First-principles data

In2SSe2 [I41md]; DFT (PBEsol); electron effective mass: 0.20 electron masses
Pb3CdTeS3 [Pmmm]; evGW@r2SCAN; theoretical band gap: 0.50 eV
Ca2HfZrSb4 (calcium hafnium zirconium antimonide) [P2/m]; LAK (remark: doubtful: it includes the strain energy of another functional's geometry); formation energy: -0.76 eV per atom
SrAl2P2 (strontium aluminum phosphide) [P63/mmc], constrained to the SrAl2As2 lattice; HSE06 hybrid DFT; theoretical band gap: 0.78 eV
intermetallic YCu4Ga2 [I4/mmm], constrained to the YCu4Al2 lattice; HSE06 hybrid DFT; density of states within about 0.2 eV of the Fermi level: 0.251 states/eV per atom
MgHgTe2 (magnesium mercury telluride) [Pmn21]; DFT-LDA; bulk modulus: 39 GPa
Ca2Zn3SSe4 [R3m]; LDA+U; volume: 24.5 Å³ per atom
SnPb4S2Te3 [Cm]; r2SCAN meta-GGA; bulk modulus: 32 GPa
wurtzite BAs [P63mc], at 8 GPa; PET-OMAD-S+D3(BJ) (machine-learned potential); mean lattice thermal conductivity at 300 K: 584.5 W/(m K); lattice thermal conductivity across the c axis at 300 K: 596.5 W/(m K); lattice thermal conductivity along the c axis at 300 K: 560.4 W/(m K); mean lattice thermal conductivity at 300 K with a single isotope of each element: 622.2 W/(m K); vs expt.: BAs (F-43m) at ambient pressure: thermal conductivity 1500 W/(m K) (295 K, nanosecond TDTR); BAs (zincblende, F-43m): thermal conductivity 1000 W/(m K) (single crystal, grown by CVT with NH4I); BAs (zincblende, F-43m) at ambient pressure: thermal conductivity 11.4 W/(cm K)
BeCdGeS3O [P1], -1% equibiaxial strain in (010); r2SCAN meta-GGA; longest distance from Be to its first shell of neighbours: 1.570 Å; strain normal to the (010) plane: 0.802 %
Cu3Au-type Mn3Ge, under biaxial strain of +2% in the (001) plane, other dimensions fixed; PBEsol+SOC; theoretical band gap: 0.00 eV; vs expt.: unstrained Mn3Ge (phase not stated): band gap 0 eV (a metal, no gap)
Ta2InC (tantalum indium carbide) [R3m], constrained to the Hf2InC lattice; r2SCAN meta-GGA; lowest optical phonon at the zone centre (negative if imaginary): 56.59 cm⁻¹